First-principles data

Compound & Space group & System & Theory & Cell volume per atom [Å^3/atom] & expt. \\
\hline
cubic Na₂O & Fm-3m, No. 225 & under 5 GPa pressure & PBE+D3(BJ) & 13 & Na2O (Fm-3m) at ambient pressure: volume = 14.25 Å³/atom (diffraction) \\
face-centered cubic Ir & - & uniaxial strain ε = +2.4% along [001] & PBE & 15 & unstrained Ir (Fm-3m): volume = 14.15 Å³/atom (diffraction) \\
cubic MoCoAgCu & F-43m, No. 216 & - & EAM (force field) & 14 & - \\
trigonal ScAlN₂ & P3m1, No. 156 & under biaxial strain of -1.2% in the (0001) plane & LDA & 12 & - \\
cubic Ni₃Si & Pm-3m, No. 221 & - & LDA & 10 & - \\
CrB-type NbB & Cmcm, No. 63 & uniaxial strain ε = -0.5% along [010] & SevenNet-0 (machine-learned potential) & 12 & unstrained NbB (Cmcm): volume = 11.39 Å³/atom (diffraction) \\
α-rhombohedral B & - & under biaxial strain of -2% in the (0001) plane & PET-OMat-S (machine-learned potential) & 7 & unstrained B (R-3m): volume = 7.32 Å³/atom (diffraction) \\
trigonal Sc₂InN₃ & P-3m1, No. 164 & - & LDA & 11 & - \\
Pt2Ge3 & P-3m1 & - & PET-OMAD-S (machine-learned potential) & 17 & - \\
rhombohedral KNbO₃ & - & - & PET-OMAD-S (machine-learned potential) & 13 & KNbO3 (P4mm): volume = 12.98 Å³/atom (diffraction) \\
trigonal CdZnTe₂ & P3m1, No. 156 & - & PBE & 33 & - \\
NbC2 & P6/mmm & - & PBE & 9 & - \\
rocksalt SrS & - & - & PBE & 28 & volume = 27.14 Å³/atom (diffraction) \\
hcp Tl & - & under 1 GPa pressure & PET-OMat-S (machine-learned potential) & 30 & Tl (P63/mmc) at ambient pressure: volume = 28.04 Å³/atom (5 K, diffraction) \\
NaNbS2 & P63/mmc & - & LDA & 17 & volume = 17.81 Å³/atom (diffraction) \\
Ti₂CGe MAX phase & - & under biaxial strain of +1% in the (0001) plane & PBEsol & 13 & - \\
KSnSb & P63mc & - & rev-vdW-DF2 & 38 & volume = 35.89 Å³/atom (diffraction) \\
sphalerite ZnTe & - & under 3 GPa pressure & bond-order (force field) & 26 & ZnTe (F-43m) at ambient pressure: volume = 28.22 Å³/atom (diffraction) \\
A15 V₃Ge & Pm-3n, No. 223 & - & MS2 & 13 & volume = 13.55 Å³/atom (diffraction) \\
bcc W & - & - & rev-vdW-DF2 & 16 & volume = 15.85 Å³/atom (298 K, diffraction) \\
KTaO3 & Pm-3m & - & PET-OMAD-S+D3(BJ) (machine-learned potential) & 12 & volume = 12.69 Å³/atom (298 K, diffraction) \\
rhombohedral HfSiC₂ & R3m, No. 160 & uniaxial strain ε = -2% along [0001] & MACE-MPA-0 (machine-learned potential) & 13 & - \\
tetragonal Ga₄P₃As & P-4m2, No. 115 & - & PET-OMAD-S (machine-learned potential) & 21 & - \\
trigonal Ge₃Si & P3m1, No. 156 & - & GFN1-xTB (tight binding) & 24 & - \\